Calculated properties

1. hexagonal Ba2 Cu1 Zn1 (P6$_{3}$/mmc), Fe-for-Cu substitution, 1 in 8: DFT (LDA) (remark: doubtful) spin polarisation near the Fermi level -12.97 %, net spin moment of the cell 2.328 μB
2. ZnV2O4 (I41/amd): DFT (r2SCAN) (remark: not the ground state) spin polarisation near the Fermi level 99.72 %, largest spin moment on one atom 1.641 μB; vs measured: ordered moment = 0.65 μB (for V, 1.8 K, neutron powder diffraction)
3. rhombohedral Au2 Co3 Ta2 (R$\bar{3}$m), neutral Au vacancy, 28-atom cell: DFT (r2SCAN) (remark: doubtful) spin polarisation near the Fermi level -2.28 %, net spin moment of the cell 6.917 μB, largest spin moment on one atom 1.650 μB
4. Ba3FeNb2O9 (P-3m1), Hf substituting for Nb, 1 in 6: DFT (r2SCAN) spin polarisation near the Fermi level -99.98 %, net spin moment of the cell 13 μB, largest spin moment on one atom 3.766 μB
5. Sr2Mn3As2O2 (I4/mmm), (100) surface, 3.9 Å film: DFT (r2SCAN) spin polarisation near the Fermi level 4.37 %, largest spin moment on one atom 4.405 μB
6. tetragonal Al1 Fe2 Zn1(100) slab (I$\bar{4}$m2), 3.6 Å film: r2SCAN+rVV10 (remark: doubtful) spin polarisation near the Fermi level -37.77 %
7. rhombohedral Co3 Cu4(11$\bar{2}$0) slab (R3m), 3.7 Å film: DFT-PBEsol (remark: doubtful) spin polarisation near the Fermi level -58.56 %
8. rhombohedral I3 Ni1 (R$\bar{3}$), two-dimensional (2D) nanosheet, 2 layers: HSE06+D3(BJ) spin polarisation near the Fermi level 95.88 %, largest spin moment on one atom 1.419 μB